When BiSbTeSe2 (alloy, R-3m) is measured, the static permittivity is 200 (in the basal plane, Drude-Lorentz fit of far-infrared reflectivity). According to revPBE, rhombohedral BiSbTeSe2 in R3m, No. 160 (remark: it relaxed far from the starting structure) has a low-frequency dielectric constant of 54.4.
At the CAM-B3LYP level, monoclinic Na2CdSnS4 in C2, No. 5 (cell and ions relaxed in r2SCAN+rVV10) shows a calculated bandgap of 5.61 eV.
Measurements on Zn2MoO4(SeO3) (P21) find a volume of 13.87 Å³/atom (293 K, diffraction). According to DFT (PBEsol), monoclinic Zn2MoO4(SeO3) in P2_1, No. 4 has a V/N of 13.9 A^3/atom.
According to r²SCAN0, chalcopyrite-type ZnSiP2 has an aggregate shear modulus of 61.5 GPa, a polycrystalline Young's modulus E of 152 GPa, an isotropic Poisson's ratio of 0.239, an elastic constant C11 of 155 GPa, an elastic constant C12 of 64.4 GPa and an elastic constant C13 of 71.3 GPa.
In the lab, KTaO3 (Pm-3m) shows a smallest direct gap of 4.35 eV (single crystal, spectroscopic ellipsometry). According to HSEsol, cubic KTaO3 has a calculated direct gap E_g^dir of 4.20 eV.
When GdIn3 (Pm-3m) is measured, a = 4.61 Å (AuCu3 type, X-ray diffraction). At the PBE0 level, GdIn3 in Pm-3m shows a length of lattice vector a of 4.641 angstrom.
In experiments on FeI2 (P-3m1), the formation enthalpy is -24.2 kcal/mol (298 K). At the HSE06+D3 level, CdI2-type FeI2 (remark: D3 may have made this false) shows a ΔH_f of -0.67 eV atom⁻¹.
According to DFT (PBE), orthorhombic CsVO3 in Pbcm, No. 57 (remark: it relaxed far from the starting structure) has a ΔH_f of -2.38 eV atom⁻¹.
Measurements on DyFeO3 (Pnma) find a band gap of 2.1 eV (nanostructure). According to PBE0, orthorhombic DyFeO3 in Pnma, No. 62 (remark: 4f levels left out) has a calculated bandgap of 4.40 eV.
Experimentally, Mn3Ir (Pm-3m) has a = 3.78 Å (L12 (AuCu3 type)). According to revPBE, L12 Mn3Ir has a length of lattice vector a of 3.718 angstrom.
Experimentally, Na2WO4 (Fd-3m) has a formation enthalpy of -1545 kJ/mol (reaction calorimetry). According to DFT (PBE), spinel Na2WO4 has a ΔH_f of -2.17 eV atom⁻¹.
At the r²SCAN+D3 level, Re2P in Pnma shows an elastic constant C33 of 543 GPa, an elastic constant C44 of 232 GPa and an elastic constant C66 of 194 GPa.